* ScAgZn$_2$ (space group F$\bar{4}$3m): MACE-MPA-0 (machine-learned potential) lowest optical phonon at the zone centre (negative if imaginary) 107.8 cm⁻¹
* Cs2InCl5 (space group I4mm): PET-OMAD-S (machine-learned potential) formation energy -1.65 eV/atom
* Ag$_3$Al$_2$GaS$_6$ (space group P31m): r2SCAN (remark: doubtful) mean electron effective mass 0.42 m_e
* WTiRu$_6$ (space group P$\bar{6}$m2): PBEsol volume 13.8 Å³/atom
* AgInSe2 (space group R-3m), +1.5% uniaxial strain along [1-100]: PBEsol (remark: without LO-TO splitting) highest zone-center phonon frequency 162 cm-1; vs measured: unstrained AgInSe2 (I-42d): highest zone-centre phonon 219 cm⁻¹ (single crystal, polarised far-infrared reflectivity at room temperature)
* AlTaO$_4$ (space group C2/m): r2SCAN+rVV10 formation energy -3.24 eV/atom
* In5N4 (space group R-3m): SevenNet-l3i5 (machine-learned potential) (remark: doubtful: it includes the strain energy of another functional's geometry) formation energy 0.30 eV/atom
* Ca4AuGa (space group P4/mmm), on the lattice of Sr4AuGa: r2SCAN mean distance to the nearest neighbour 3.265 Å, mean distance from the Ca site to its first shell of neighbours 3.469 Å
* NdTeSe$_2$O (space group P4/nmm): r2SCAN density of states within about 0.2 eV of the Fermi level 1.019 states/eV per atom, spin polarisation near the Fermi level 85.22 %, largest spin moment on one atom 2.969 μB
* CdZn$_5$S$_3$Se$_3$ (space group P3m1): PBEsol+U mean electron effective mass 0.14 m_e
* Cu3Au-type Pt$_3$Ni, strained +4.5% in shear between [110] and [001]: r2SCAN+SOC (remark: doubtful) net magnetic moment 0.40 μB/atom
* BiSbV$_2$O$_8$ (space group P2), biaxially strained by +1.5% in the (100) plane: r2SCAN energy relative to the unstrained cell 1.353 meV/atom, mean in-plane stress, positive in tension 0.862 GPa
* Ti$_3$Ru$_2$CoAl$_3$ (space group P$\bar{6}$2m): MACE-MPA-0 (machine-learned potential) bulk modulus 145 GPa
* Ga$_3$P$_2$Sb (space group P3m1): PBEsol+D3(BJ) volume 22.1 Å³/atom
* ordered HfTeSe$_{0.5}$S$_{3.5}$ (space group P1): SevenNet-l3i5+D3(BJ) (machine-learned potential) volume 22.7 Å³/atom
* RbTlSe (space group R3m): PET-OMAD-S (machine-learned potential) shear modulus (Hill average) 6.85 GPa, Young's modulus (Hill average) 18.03 GPa, elastic constant C11 21.86 GPa, elastic constant C12 11.26 GPa, elastic constant C13 14.57 GPa, elastic constant C33 23.82 GPa
* SrLaAg2Sb2 (space group P-3m1): LDA density of states within about 0.2 eV of the Fermi level 0.392 states/eV per atom
* Zr$_4$W (space group I4/m), with the lattice vectors of Ti$_4$W: r2SCAN density of states within about 0.2 eV of the Fermi level 1.019 states/eV per atom
* TiZrSb (space group I4/mmm): r2SCAN density of states within about 0.4 eV of the Fermi level 0.866 states/eV per atom, highest zone-centre vibration of the computed cell 268.7 cm⁻¹
* Cu$_8$Al (space group I4/mmm): r2SCAN formation energy -0.09 eV/atom
* Li$_2$ZnSiS$_4$ (space group I$\bar{4}$2m): r2SCAN+SOC hole mass (harmonic mean over directions) 1.203 m_e
* ZrSn$_3$O$_8$ (space group Pmmm): rVV10 calculated smallest direct gap 1.591 eV
* ZnZr$_3$O (space group Pm$\bar{3}$m): HSE12 volume 17.1 Å³/atom
* Ge9C (space group R3m), +1.6% uniaxial strain along [0001]: HSE06 volume 21.0 Å³/atom